Computed values

At the r²SCAN level, BaCu3 (space group R3m) shows a modulus of rigidity of 11 GPa and a Young's modulus E of 29 GPa.
According to r²SCAN, ordered CaTe0.2S0.8 (space group R-3m) has a ΔH_f of -2.32 eV/atom.
At the r²SCAN level, CsLaNb2O7 (space group Pmc21) shows a crystal density of 5.50 g cm⁻³, an energy above the lowest-energy combination of other phases of 2 meV/atom and a crystal binding energy relative to isolated atoms of 6.50 eV/atom.
According to r²SCAN, NdMgNi4 (space group F-43m) (remark: 4f moments left out; the magnetic order is undecided) has a net spin moment of 0.11 μ_B/atom.
According to HSE, Bi4Si3O11(O2) (space group C2) has a ΔH_f of -1.85 eV/atom.
According to r²SCAN, the (010) K3Gd(BO3)2 surface (space group Pnma) has a surface energy γ of 0.57 J/m2.
According to HSE, yttrium orthoaluminate perovskite has a computed bandgap energy of 7.35 eV.
According to HSE, La4Gd12Al16O47 (space group Pm) has a computed E_g (with SOC) of 2.68 eV.
At the r2SCAN+U level, Y3VO6 (space group R-3) shows a computed bandgap energy of 1.55 eV.
At the r2SCAN+rVV10 level, MgNi4Th6N11 (space group Immm) shows a mean atomic volume of 13.3 Å3/atom.
According to r2SCAN+rVV10, CsSc3Zr4N8 (space group P3m1) has an energy above the lowest-energy combination of other phases of 26 meV/atom and a DOS at E_F of 0.08 per eV per atom.
At the HSE level, alpha-cristobalite SiO2 (space group P41212) shows a computed bandgap energy of 7.63 eV. Experimentally, SiO2 (α-quartz, P3121) has a band gap of 8.9 eV.
At the r²SCAN level, TiCo5 (space group P4/mmm) shows a modulus of rigidity of 83 GPa and a Young's modulus E of 219 GPa.
At the r2SCAN+rVV10 level, a (0001) slab of thallium(I) selenide (Tl2Se) (space group P63/mmc) shows an E_vac − E_VBM of 4.18 eV.
According to r2SCAN+rVV10, Ba3SnP3 (space group P21/c) has a crystal density of 4.70 g cm⁻³, an energy above the lowest-energy combination of other phases of -12 meV/atom and a crystal binding energy relative to isolated atoms of 4.09 eV/atom.
At the HSEsol level, Ba16Ag15Sb15PH (space group Cm) shows a mean atomic volume of 30.2 Å3/atom.
At the r2SCANh level, Hf2TiO6 (space group P42/mnm) shows a mean atomic volume of 11.7 Å3/atom.
According to r²SCAN, Rb3W2Si2N8 (space group P-4m2) (remark: the magnetic order is undecided) has a net spin moment of 0.06 μ_B/atom.
According to DD-RSH-CAM with spin-orbit coupling, W3TeS5 (space group C2/m) has a computed bandgap energy of 1.21 eV.
At the r2SCAN+U level, barium indate (Ba2In2O5) (space group Pnma) shows a computed minimum direct energy gap of 1.40 eV. Experimentally, Ba2In2O5 (Ima2) has an optical gap of 2.94 eV (at an unstated temperature, by diffuse reflectance spectroscopy, on a polycrystal).
At the r²SCAN level, the (221) surface of Li10BaLa4Al4SiO20 (space group Cm) shows a surface energy γ of 1.28 J/m2.
According to r²SCAN, HfTaSi (space group Pnma) has a modulus of rigidity of 104 GPa and a Young's modulus E of 261 GPa.
At the r²SCAN level, CoNi4Be2Bi (space group P4/nmm) shows a mean atomic volume of 12.6 Å3/atom.
According to GGA-PBEsol, Pd17Se14 (space group Cmmm) has a net spin moment of 0.00 μ_B/atom.